First-principles data

- YScO4 (space group #8): r2SCAN (remark: doubtful) hole conductivity effective mass (directional harmonic mean) 1.942 m₀
- Co2SrO3 (space group #65): PBEsol+SOC (remark: doubtful) maximum atom-resolved spin moment 1.568 μB
- In5P3AsSb (space group #8), +1.5% biaxial strain in the (001) plane: GW (G0W0@HSE06) calculated lowest direct bandgap 0.692 eV
- Ag3GeS4 (space group I-42m): MACE-MPA-0 (machine-learned potential) C44 19.06 GPa, Voigt-Reuss-Hill Poisson ratio ν_VRH 0.381, polycrystalline longitudinal elastic wave velocity vl 3.696 km/s, polycrystalline shear wave velocity 1.621 km/s, Debye temperature derived from elastic moduli 191.6 K
- GaAl3N2P2 (space group P3m1), +3% biaxial strain in the (0001) plane: r2SCAN lowest ω_opt(Γ) (< 0 if imaginary) 89.13 1/cm
- VTa5 (space group #123): PET-OMat-S (machine-learned potential) lowest ω_opt(Γ) (< 0 if imaginary) 46.68 1/cm
- NbTiPb2O6 (space group #123), +2% biaxial strain in the (001) plane: LDA (VWN) calculated Eg 0.0 eV
- 4H-SiC (space group P63mc), -1% biaxial strain in the (11-20) plane: PET-OMAD-S (machine-learned potential) atomic volume 10 A^3/atom; vs expt.: unstrained SiC (27-layer polytype, R3m): volume 10.34 Å³/atom (diffraction)